Simulation summary

trigonal Ta2V2CN3 (P3m1, #156)
functional: r²SCAN
D(E) averaged from about 0.2 eV below to about 0.2 eV above EF: 0.409 states/eV per atom

LaScCu2 (P4/mmm), on the lattice of LaScZn2
functional: WC
D(E) averaged from about 0.2 eV below to about 0.2 eV above EF: 1.007 states/eV per atom
average electron speed at the Fermi level: 3.422 10⁵ m/s
orientationally averaged unscreened plasma frequency: 4.396 eV
intraband plasma frequency ωp (E ∥ ab): 4.731 eV
Drude plasma energy ħω_p along the c axis: 3.634 eV
direction-averaged ρλ: 11.19 10⁻¹⁶ Ω m²

tetragonal WTa2Al (P42/mmc, #131)
functional: LDA
D(E) averaged from about 0.2 eV below to about 0.2 eV above EF: 1.177 states/eV per atom

rhombohedral Ge3Sn6C (R3m, #160), at 1.5 gigapascals
functional: HSE06
D(E) averaged from about 0.2 eV below to about 0.2 eV above EF: 0.104 states/eV per atom

fct CoPt, -2% [001] uniaxial strain
functional: LDA+SOC
D(E) averaged from about 0.2 eV below to about 0.2 eV above EF: 1.290 states/eV per atom
maximum local spin moment: 1.715 μB
maximum on-site orbital magnetic moment (absolute value): 0.085 μB
lab value: CoPt (P4/mmm): ordered moment 1.7 μB (for Co, on a powder)

Hf2SnS3Te3 (P3m1)
functional: r2SCAN+rVV10
D(E) averaged from about 0.2 eV below to about 0.2 eV above EF: 0.206 states/eV per atom
Voigt–Reuss–Hill shear modulus: 17.94 GPa
Young's modulus (Voigt–Reuss–Hill average): 45.21 GPa
elastic constant C11: 96.78 GPa
elastic constant C12: 26.18 GPa
elastic constant C13: 10.97 GPa

GaAlNAs (P3m1), at 9 GPa
functional: LDA
D(E) averaged from about 0.2 eV below to about 0.2 eV above EF: 0.134 states/eV per atom

In3BN2P2 (P-4m2), +1.5% biaxial strain in the (001) plane, other dimensions held
functional: PBEsol+D3
D(E) averaged from about 0.2 eV below to about 0.2 eV above EF: 0.112 states/eV per atom

trigonal Rh3Zn2Sb (P-3m1, #164)
functional: PBEsol
D(E) averaged from about 0.2 eV below to about 0.2 eV above EF: 0.561 states/eV per atom

B11 TiAg
functional: HISS
D(E) averaged from about 0.2 eV below to about 0.2 eV above EF: 0.291 states/eV per atom

tetragonal ZrAlGa2 (P4/mmm, #123), in the unit cell of ZrZnGa2
functional: r²SCAN
D(E) averaged from about 0.2 eV below to about 0.2 eV above EF: 0.414 states/eV per atom
average electron speed at the Fermi level: 7.623 10⁵ m/s

Heusler TaNi2Ga
functional: LDA
D(E) averaged from about 0.2 eV below to about 0.2 eV above EF: 0.524 states/eV per atom
average electron speed at the Fermi level: 3.752 10⁵ m/s

hexagonal HfB2
functional: rVV10
D(E) averaged from about 0.2 eV below to about 0.2 eV above EF: 0.096 states/eV per atom

tetragonal Zr2Nb (I4/mmm, #139)
functional: r²SCAN
D(E) averaged from about 0.2 eV below to about 0.2 eV above EF: 1.616 states/eV per atom
average electron speed at the Fermi level: 3.467 10⁵ m/s
orientationally averaged unscreened plasma frequency: 5.731 eV
intraband plasma frequency ωp (E ∥ ab): 6.273 eV
Drude plasma energy ħω_p along the c axis: 4.455 eV
direction-averaged ρλ: 6.590 10⁻¹⁶ Ω m²

Pd5Pt (P4/mmm), on the lattice of Pd5Ni
functional: HISS
D(E) averaged from about 0.2 eV below to about 0.2 eV above EF: 1.126 states/eV per atom

tetragonal MnGaGe (P4/nmm, #129), -2.4% [100] uniaxial strain
functional: r2SCAN+rVV10
D(E) averaged from about 0.2 eV below to about 0.2 eV above EF: 0.503 states/eV per atom
spin polarization P close to the Fermi level: 2.95 %
maximum local spin moment: 3.040 μB
uniaxial stress σ (positive in tension): -1.981 GPa
lab value: unstrained MnGaGe (Cu2Sb type, P4/nmm): ordered moment 1.66 μB (for Mn, M(I) site)